Q: What does GFN1-xTB (tight binding) give for B6NP4As (P3m1)?
A: The incompressibility is 178 GPa.

Task: estimate the HSE06@PBE result for rhombohedral Ba2BiTaO6 (P = 12 GPa).
Answer: calculated smallest direct gap 3.386 eV
When Ba2BiTaO6 (R-3) is measured, the band gap is 3.2 eV (film, 40 nm, optical absorption).

Task: estimate the PET-OMat-S (machine-learned potential) result for AgCuZnSnSe4 (C2) (C2 order).
Answer: S-wave velocity of the polycrystalline material 1.846 km s⁻¹ and elastic Debye temperature θ_D 209.5 K

Q: What does PBEsol give for Co5Al (P-62m)?
A: The cell length a is 4.294 angstrom, the unit-cell edge length c is 4.021 angstrom, the D_calc is 8.319 g/cm3, the average nearest-neighbor distance ⟨d_NN⟩ is 2.460 angstrom, the shortest Al–X distance (X in the first shell) is 2.479 angstrom and the longest Al bond length in the first coordination shell is 2.485 angstrom.

Task: estimate the HSE06 result for Ba4Zn2Al (R-3m).
Answer: formation energy per atom -0.09 eV/atom

Task: estimate the HSE06 result for YScS (P4/nmm).
Answer: near-Fermi-level density of states (DOS, window half-width ≈ 0.2 eV) 0.410 states/eV per atom

Q: What does r2SCAN give for CsRb3Ir2Sb4 (Amm2)?
A: The average volume per atom is 39.3 Å3/atom.

Q: What does HSE06 give for Cu2ZnSnS2Se2 (Fmm2)?
A: The formation energy per atom is -0.55 eV/atom.

Task: estimate the GFN1-xTB (tight binding) result for B5N4Sb (Imm2) (in the B5N4As lattice).
Answer: near-Fermi-level density of states (DOS, window half-width ≈ 0.2 eV) 0.186 states/eV per atom

Q: What does PBEsol give for Lu2Pt3PdGa2 (P3m1)?
A: The near-Fermi-level density of states (DOS, window half-width ≈ 0.2 eV) is 0.526 states/eV per atom.

Q: What does r2SCAN give for C4H6O2 (Fdd2) (P = 4 GPa)?
A: The electron effective mass m* is 1.57 m₀.

Task: estimate the WC result for Li2LaSi2 (P4/mmm).
Answer: near-Fermi-level density of states (DOS, window half-width ≈ 0.2 eV) 0.550 states/eV per atom

Task: estimate the r2SCAN result for Ru2MoAl7Co (Cm).
Answer: D_calc 5.877 g/cm3, average nearest-neighbor distance ⟨d_NN⟩ 2.521 angstrom, cell length a 8.956 angstrom, lattice parameter b 3.829 angstrom, unit-cell edge length c 9.099 angstrom and conventional unit cell angle β 98.57 deg

Task: estimate the TPSS result for Ge6SiC (P3m1) (biaxial ε_∥ = -1.2%, (0001) plane).
Answer: near-Fermi-level density of states (DOS, window half-width ≈ 0.2 eV) 0.088 states/eV per atom

Task: estimate the LDA result for HfNbCoSi2 (I-4m2) (remark: without LO-TO splitting).
Answer: highest optical phonon frequency at Γ 524 cm^-1

Task: estimate the SOGGA result for Y4CuAg2In (R-3m).
Answer: near-Fermi-level density of states (DOS, window half-width ≈ 0.2 eV) 0.782 states/eV per atom

Task: estimate the PET-OMAD-S (machine-learned potential) result for La2Pt3Hg3 (Amm2) (biaxial ε_∥ = -2.4%, (001) plane).
Answer: average volume per atom 21.8 Å3/atom

Task: estimate the r2SCAN result for Pt4Co4Al (I4/mmm).
Answer: elastic tensor component C13 171.8 GPa, elastic tensor component C33 299.3 GPa, elastic tensor component C44 123.7 GPa, maximum atom-resolved spin moment 2.047 Bohr magnetons, orbital magnetic moment μ_L of the most magnetic species 0.059 Bohr magnetons and Poisson's ratio (Hill) 0.309

Task: estimate the GAM result for Ba4Cu8SnBiAs6 (I-42m).
Answer: average volume per atom 22.7 Å3/atom

Q: What does HSE06+D3 give for CCl3F3Si (C2/m) (P = 6 GPa)?
A: The calculated smallest direct gap is 7.630 eV.

Q: What does MACE-MPA-0 (machine-learned potential) give for PdCo3Ni4Ge4 (P3m1)?
A: The elastic tensor component C44 is 34.07 GPa, the Poisson's ratio (Hill) is 0.393, the isotropic aggregate V_P is 4.105 km s⁻¹, the S-wave velocity of the polycrystalline material is 1.722 km s⁻¹ and the elastic Debye temperature θ_D is 249.8 K.

Q: What does r²SCAN+rVV10 give for NaTaI6 (C2/m) (remark: doubtful: it includes the strain energy of another functional's geometry)?
A: The formation energy per atom is -1.00 eV/atom.

Q: What does HSE06 give for Hf2ZrO (Cc) (biaxial ε_∥ = -0.5%, (001) plane)?
A: The calculated bandgap is 0.00 eV.

Q: What does SevenNet-l3i5 (machine-learned potential) give for SrYZn2Ga2 (P-3m1)?
A: The formation energy per atom is -0.51 eV/atom.

Q: What does SevenNet-l3i5 (machine-learned potential) give for AgInSn (P4mm) (at 4 GPa)?
A: The average volume per atom is 22.4 Å3/atom.

Task: estimate the HSE06@PBE result for a sheet of As4S3Te3 (biaxially strained in plane by +3%).
Answer: calculated smallest direct gap 1.393 eV

Q: What does PBEsol give for Ta5VCr2 (I4/mmm) (biaxial ε_∥ = +3%, (110) plane)?
A: The near-Fermi-level density of states (DOS, window half-width ≈ 0.2 eV) is 1.213 states/eV per atom, the ΔE vs. the undeformed cell is 20.43 meV/atom and the ⟨σ_∥⟩ (tension positive) is 7.517 GPa.

Task: estimate the HSE12s result for Pd3Se4 (Fd-3m).
Answer: average volume per atom 20.5 Å3/atom

Task: estimate the SOGGA result for NaSnCl3 (Pm).
Answer: directionally averaged hole effective mass (harmonic mean) 1.442 m₀

Q: What does PBEsol give for MnZn3Te4 (R3m) (up-up-down spin configuration)?
A: The magnetic moment is 0.21 μB/atom.

Q: What does MACE-MPA-0 (machine-learned potential) give for Ni2Ag6In (Immm) (remark: without LO-TO splitting)?
A: The highest optical phonon frequency at Γ is 159 cm^-1.

Q: What does HSE06 give for MnCoPd2Fe8 (I4mm)?
A: The calculated bandgap is 0.00 eV.